PBEsol predicts that Co3Ga2Al (space group #123) (remark: without LO-TO splitting) has a maximum zone-center phonon frequency (no LO-TO splitting) of 370 cm^-1. PET-OMAD-S (machine-learned potential) predicts that CrB-type niobium monoboride (+3% shear deformation between [001] and [010]) (remark: without LO-TO splitting) has a maximum zone-center phonon frequency (no LO-TO splitting) of 611 cm^-1. r2SCAN predicts that strontium peroxide (SrO2) (space group #63) (uniaxial strain ∥ [001]: +2.25%) (remark: without LO-TO splitting) has a maximum zone-center phonon frequency (no LO-TO splitting) of 893 cm^-1. In the lab, unstrained SrO2 (I4/mmm) shows a highest zone-centre phonon of 865 cm⁻¹ (powder, Raman). HSE06+D3(BJ) predicts that ZrSn2S2Se4 (space group #156) (under uniaxial strain of +2.4% in the [0001] direction, other dimensions fixed) (remark: without LO-TO splitting) has a maximum zone-center phonon frequency (no LO-TO splitting) of 339 cm^-1. PBEsol gives ZrC (space group P6/mmm) (on the lattice of ZrO) (remark: without LO-TO splitting) a maximum zone-center phonon frequency (no LO-TO splitting) of 785 cm^-1. r2SCAN predicts that Tl2SeSO5 (space group #1) (remark: without LO-TO splitting) has a maximum zone-center phonon frequency (no LO-TO splitting) of 1088 cm^-1. optB88-vdW predicts that Mg2SeTe (space group #166) (remark: without LO-TO splitting) has a maximum zone-center phonon frequency (no LO-TO splitting) of 302 cm^-1. SevenNet-l3i5 (machine-learned potential) predicts that MgZn3S4 (space group #12) (same cell size and shape as MgCd3S4) (remark: without LO-TO splitting) has a maximum zone-center phonon frequency (no LO-TO splitting) of 281 cm^-1. HISS predicts that CaMgAu2Sn (space group #119) (same cell size and shape as SrMgAu2Sn) (remark: without LO-TO splitting) has a maximum zone-center phonon frequency (no LO-TO splitting) of 215 cm^-1. HSE06 gives CdYZn4 (space group #191) (remark: without LO-TO splitting) a maximum zone-center phonon frequency (no LO-TO splitting) of 184 cm^-1. r2SCAN predicts that Ge2Si3 (space group #160) (remark: without LO-TO splitting) has a maximum zone-center phonon frequency (no LO-TO splitting) of 492 cm^-1. EAM (force field) gives Ti2Ni3 (space group #12) (same cell size and shape as Ti2Au3) (remark: without LO-TO splitting) a maximum zone-center phonon frequency (no LO-TO splitting) of 174 cm^-1. r2SCAN gives NbCoGa2 (space group #123) (uniaxial strain ∥ [100]: -1%) (remark: without LO-TO splitting) a maximum zone-center phonon frequency (no LO-TO splitting) of 255 cm^-1. PET-OMat-S (machine-learned potential) gives V2WB6 (space group R-3m) (remark: without LO-TO splitting) a maximum zone-center phonon frequency (no LO-TO splitting) of 911 cm^-1. r2SCAN predicts that HZO (HfZrO4) (space group #119) (at a pressure of 10 GPa) (remark: without LO-TO splitting) has a maximum zone-center phonon frequency (no LO-TO splitting) of 694 cm^-1. PBEsol predicts that TaPt2 (space group #139) (remark: without LO-TO splitting) has a maximum zone-center phonon frequency (no LO-TO splitting) of 178 cm^-1. PBEsol gives ZnSc2In (space group #47) (remark: without LO-TO splitting) a maximum zone-center phonon frequency (no LO-TO splitting) of 226 cm^-1. r2SCAN predicts that Ba3Sr4O7 (space group #71) (uniaxial strain ∥ [001]: -1.2%) (remark: without LO-TO splitting) has a maximum zone-center phonon frequency (no LO-TO splitting) of 444 cm^-1. PBEsol gives OsAl2 (space group I4/mmm) (remark: without LO-TO splitting) a maximum zone-center phonon frequency (no LO-TO splitting) of 467 cm^-1. PET-OMAD-S (machine-learned potential) predicts that K4Pt2S2TeSe (space group #8) (remark: without LO-TO splitting) has a maximum zone-center phonon frequency (no LO-TO splitting) of 305 cm^-1. r2SCAN predicts that V2MoCr (space group Fm-3m) (+1.5% uniaxial strain along [110]) (remark: without LO-TO splitting) has a maximum zone-center phonon frequency (no LO-TO splitting) of 308 cm^-1. HSE06 predicts that FeCo2AlC (space group P4/mmm) (+1% biaxial strain in the (100) plane) (remark: doubtful: the reference from which the result counts may be unsound; without LO-TO splitting) has a maximum zone-center phonon frequency (no LO-TO splitting) of 756 cm^-1. vdW-DF3-opt1 gives Sr2PtH4 (space group I4/mmm) (+2% biaxial strain in the (001) plane) (remark: without LO-TO splitting) a maximum zone-center phonon frequency (no LO-TO splitting) of 1992 cm^-1. PET-MAD-S 1.6 (machine-learned potential) gives Ti2CSi (space group P63/mmc) (remark: without LO-TO splitting) a maximum zone-center phonon frequency (no LO-TO splitting) of 590 cm^-1. MACE-MPA-0 (machine-learned potential) predicts that Ti6Al2O (space group #164) (same cell size and shape as Ti6In2O) (remark: without LO-TO splitting) has a maximum zone-center phonon frequency (no LO-TO splitting) of 426 cm^-1. PBEsol predicts that ZrPdCuSn (space group #216) (remark: without LO-TO splitting) has a maximum zone-center phonon frequency (no LO-TO splitting) of 168 cm^-1. r²SCAN+rVV10 predicts that Ti3S5Te (space group #157) (remark: without LO-TO splitting) has a maximum zone-center phonon frequency (no LO-TO splitting) of 371 cm^-1. rev-vdW-DF2 predicts that sulphur dioxide (SO2) (space group #41) (at a pressure of 3 GPa) (remark: without LO-TO splitting) has a maximum zone-center phonon frequency (no LO-TO splitting) of 1222 cm^-1. Measurements on SO2 (Aea2) at ambient pressure find a highest zone-centre phonon of 1322 cm⁻¹ (infrared absorption). PET-OMAD-S (machine-learned potential) predicts that In6N3PAs2 (space group #157) (remark: without LO-TO splitting) has a maximum zone-center phonon frequency (no LO-TO splitting) of 481 cm^-1. r2SCAN gives WRuCoPt (space group #47) (same cell size and shape as WRuCoNi) (remark: without LO-TO splitting) a maximum zone-center phonon frequency (no LO-TO splitting) of 275 cm^-1. SevenNet-0 (machine-learned potential) gives TaRe3 (space group P4/nmm) (remark: without LO-TO splitting) a maximum zone-center phonon frequency (no LO-TO splitting) of 157 cm^-1. PBEsol predicts that Ag4Au2TaNbS8 (space group #115) (under biaxial strain of -3% in the (001) plane) (remark: without LO-TO splitting) has a maximum zone-center phonon frequency (no LO-TO splitting) of 385 cm^-1.